First-principles data

Hg3AsS4Br (space group P63mc), on the r2SCAN structure by HSE06 → calculated minimum vertical gap between the valence and conduction bands 2.60 eV
beta′-AgMg by MS2 → formation energy per atom -0.23 eV atom⁻¹; vs measured: formation enthalpy = -36.9 kJ/mol (273 K, tin solution calorimetry)
Ba3Tb2P4S16 (space group Pbcn), on the r2SCAN structure by DD-r2SCANH (remark: 4f levels left out) → calculated electronic band gap 4.07 eV
orthorhombic W₂BiSmO₉ (space group Pnma, no. 62) by r2SCAN0 (remark: 4f levels left out) → calculated minimum vertical gap between the valence and conduction bands 5.62 eV
enargite-type copper thiophosphate by HSE06 → calculated minimum vertical gap between the valence and conduction bands 2.52 eV
monoclinic Sn₄Ni₃ (space group C2/m, no. 12) by vdW-DF-cx → bulk modulus B 112 GPa
CsTi3Bi5 (space group P6/mmm) by r2SCANh → magnetization M 0.02 μB per atom
B2 ZnCu by BEEF-vdW → bulk modulus B 103 GPa; vs measured: bulk modulus = 116.2 GPa (from measured elastic constants)